Computed values

When Bi3Sb2Te5 in R-3m is calculated with PET-OMAD-S (machine-learned potential), the atomic volume is 31.1 Å^3/atom.

We ran PBEsol on NiAs-type RhBi and found that its atomic volume is 21.8 Å^3/atom. In the lab, it shows a volume of 20.55 Å³/atom (diffraction).

When magnesium zinc cadmium oxide (MgZn3Cd2O6) in Cm (biaxially strained by +1% in the (100) plane) is calculated with SevenNet-l3i5 (machine-learned potential), the atomic volume is 13.9 Å^3/atom.

When yttrium scandium indium nitride (YScInN3) in C2/m (under 4 GPa pressure) is calculated with PBEsol, the atomic volume is 12.5 Å^3/atom.

We ran r2SCAN on vanadium niobium nitride (VNbN2) in P3m1 (under 6 GPa pressure) and found that its atomic volume is 11.7 Å^3/atom.

We ran PBE on HZO in Pc (under 10 GPa pressure) and found that its atomic volume is 11.0 Å^3/atom.

When B2 lead telluride is calculated with PBEsol, the atomic volume is 30.0 Å^3/atom. Measurements on PbTe (Fm-3m) find a volume of 33.61 Å³/atom (298 K, diffraction).

When palladium nickel germanide (PdNiGe2) in Pmn21 is calculated with PET-OMat-S (machine-learned potential), the atomic volume is 15.2 Å^3/atom.

We ran PBE on HfGe2SiO8 in P2 and found that its atomic volume is 9.8 Å^3/atom.

When titanium vanadium oxide (Ti3VO6) in R3 (+1.5% uniaxial deformation along [11-20]) is calculated with PBEsol, the atomic volume is 10.1 Å^3/atom.

We ran PBE on La2Y2N3F3 in Pm (+0.8% uniaxial strain along [001]) and found that its atomic volume is 17.3 Å^3/atom.

When GeSiO4 in C2 (C2 ordered phase, 12% dissimilar pairs) is calculated with SevenNet-l3i5 (machine-learned potential) (remark: doubtful: the cells may differ in a second way, such as a distortion that only some of them made, so their differences needn't come from the stated change), the atomic volume is 16.4 Å^3/atom.

We ran BLYP on MgAl2CGe in P3m1 and found that its atomic volume is 16.7 Å^3/atom.

We ran PBE on SrMgS2 in R-3m and found that its atomic volume is 22.5 Å^3/atom.

When Ge9C in Cm (biaxially strained by -1.5% in the (010) plane) is calculated with PET-MAD-S 1.6 (machine-learned potential), the atomic volume is 19.9 Å^3/atom.

When barium zirconium titanium oxide (Ba3ZrTi2O9) in Cmmm (+1.6% uniaxial deformation along [100]) is calculated with PBE, the atomic volume is 13.9 Å^3/atom.